Calculated properties

[DFT (r2SCAN)] Co₃LaSn₂ (P6₃/mmc): Drude plasma energy ħΩ_p = 2.63 eV, rms band velocity at the Fermi level = 2.57 ×10⁵ m/s, ρ·λ = 21.9 ×10⁻¹⁶ Ω m², plasma frequency along the direction where it is lowest = 1.83 eV, highest plasma frequency ωp in any direction = 2.95 eV, ρλ product along the best axis = 18.1 ×10⁻¹⁶ Ω m²
[r2SCAN shifted to the HSE06 gap] yttrium oxyorthosilicate (Y₂SiO₅) (Pnma): long-wavelength refractive index = 1.83, clamped-ion dielectric permittivity ε(∞) = 3.34, refractive index at 589 nm = 1.85, Δn(λ → ∞) = 0.011, Δn at 589 nm = 0.010, Vd = 58 [expt.: Y2SiO5 (C2/c): electronic permittivity = 3.12 (middle principal value, infrared generalized ellipsometry); Y2SiO5 (monoclinic C, C2/c): refractive index = 1.8 (single crystal)]